Computed values

With r²SCAN, we obtain for CoPt3Cu5 in Fmm2 a density of states N(E) averaged over approximately EF ± 0.4 eV of 0.476 states/eV per atom, a spin polarisation in the vicinity of the Fermi level of -24.52 %, a largest single-site spin moment (m_max) of 2.166 μB and an energy relative to the composition-weighted average of Co4Cu5 and Pt4Cu5 in their I4/mmm forms of -50.85 meV atom⁻¹. With OFR2, we obtain for a substitutional Al impurity at the Hf site in CdI2-type hafnium ditelluride (1 out of 9) a density of states N(E) averaged over approximately EF ± 0.4 eV of 0.224 states/eV per atom. Calculations on tetragonal Zr4AlAs in P4/mcc with v2-sregTM yield a density of states N(E) averaged over approximately EF ± 0.4 eV of 0.659 states/eV per atom. Calculations on orthorhombic Ni2AgCuAl4 in Pmm2 with PBEsol yield a density of states N(E) averaged over approximately EF ± 0.4 eV of 0.312 states/eV per atom. With r²SCAN, we obtain for MnRu2Sb in Fm-3m a density of states N(E) averaged over approximately EF ± 0.4 eV of 0.541 states/eV per atom, a spin polarisation in the vicinity of the Fermi level of 83.00 % and a largest single-site spin moment (m_max) of 3.844 μB. As measured, MnRu2Sb (Fm-3m) has an ordered moment of 4.4 μB (for Mn, neutron diffraction). With r²SCAN, we obtain for tetragonal YScGa in P4/nmm a density of states N(E) averaged over approximately EF ± 0.4 eV of 1.070 states/eV per atom. With PBEsol+SOC, we obtain for a substitutional Ge impurity at the Ga site (site 2 of 3) in orthorhombic U3Ga5 in Cmmm (10% Ge-doped) (remark: doubtful) a density of states N(E) averaged over approximately EF ± 0.4 eV of 1.520 states/eV per atom, a M_tot per cell of 3.065 μB, a largest single-site spin moment (m_max) of 0.576 μB and a maximum on-site orbital magnetic moment (absolute value) of 0.264 μB. Calculations on the neutral Sc vacancy in trigonal ScTiIr in P31m (27 atoms/cell) with LDA yield a density of states N(E) averaged over approximately EF ± 0.4 eV of 1.066 states/eV per atom. With r2SCAN+rVV10, we obtain for tetragonal La4Ni3Sb8 in P-4m2 a density of states N(E) averaged over approximately EF ± 0.4 eV of 0.581 states/eV per atom. With r²SCAN, we obtain for a neutral Cu vacancy in Au2CuSn3 in P312 (36-atom cell) a density of states N(E) averaged over approximately EF ± 0.4 eV of 0.368 states/eV per atom. Calculations on tetragonal Ba2ScPd4Sn3 in P-4m2 with HSEsol yield a density of states N(E) averaged over approximately EF ± 0.4 eV of 0.498 states/eV per atom. With HSE06, we obtain for orthorhombic Sc4Ga3Ge in Pmm2 a density of states N(E) averaged over approximately EF ± 0.4 eV of 0.544 states/eV per atom.